| Crystal | Symmetry | Case | Theory | Remark | Average volume per atom [Å³/atom] | experiment |
|---|---|---|---|---|---|---|
| β-PbO | Pbcm | uniaxial strain ∥ [001]: -0.8% | PET-OMAD-S+D3(BJ) (machine-learned potential) | - | 17.6 | unstrained PbO (Pbcm): volume = 19.30 Å³/atom (diffraction) |
| Ru₂CoAl₃ | Cmmm | - | SevenNet-0 (machine-learned potential) | - | 13.1 | - |
| Cr₃Zn | Cmmm | - | SevenNet-0 (machine-learned potential) | - | 12.1 | - |
| UNiSb₂ | P4/nmm | - | PET-OMat-S (machine-learned potential) | not the ground state | 21.6 | - |
| Hf5CoZn4 | P4/mmm | - | r²SCAN+rVV10 | - | 17.0 | - |
| Ta₃V₂CN₄ | P3m1 | - | rVV10 | - | 10.4 | - |
| MgHfCu₄ | F4̄3m | - | optB88-vdW | - | 14.4 | - |
| Pb₂ZrSnO₆ | Pmm2 | +1% (001) biaxial strain | hybrid DFT (HSE06) | - | 14.3 | - |
| La₂Cu₂Cd | Immm | - | DFT (r2SCAN) | - | 23.6 | - |
| Co₄Al₃Ni₃ | P3m1 | - | hybrid DFT (HSE06) | - | 12.5 | - |
| Al8N4P2SbAs | Cm | - | DFT (PBEsol) | - | 15.1 | - |
| Ga₄Al₂PSb₅ | R3 | -3% (101̄0) biaxial strain | hybrid DFT (HSE06) | - | 26.3 | - |
| Ta₂Ni₅Pd₅ | Pmmm | uniaxial strain ∥ [010]: -1% | PET-OMat-S (machine-learned potential) | - | 13.7 | - |
| CH₄N₂O | P2₁2₁2 | - | vdW-DF3-opt2 | - | 8.2 | - |
| Pd8Te | I4/mmm | +1.5% uniaxial strain along [110] | GFN1-xTB (tight binding) | - | 15.7 | - |
| IrCoZn6 | Pmm2 | - | hybrid DFT (HSE06) | - | 13.4 | - |